1. IrRhAl2 in P4/mmm: PBEsol elastic Debye temperature θ_D 437.5 K
2. wurtzite CdSe in P63mc: r2SCAN cell volume per atom 29 Å³/atom [measured: volume 28.05 Å³/atom (diffraction)]
3. corundum-type titanium(III) oxide in No. 167: PBEsol a 5.044 Å, c lattice constant 13.89 Å, density ρ 4.679 g/cm3, average nearest-neighbour interatomic distance 2.000 Å [measured: a = 5.155, c = 13.61 Å (corundum), density 4.53 g/cm³ (298 K)]
4. InGaAl2N4 in P-4m2: r2SCAN computed bandgap energy 2.2 eV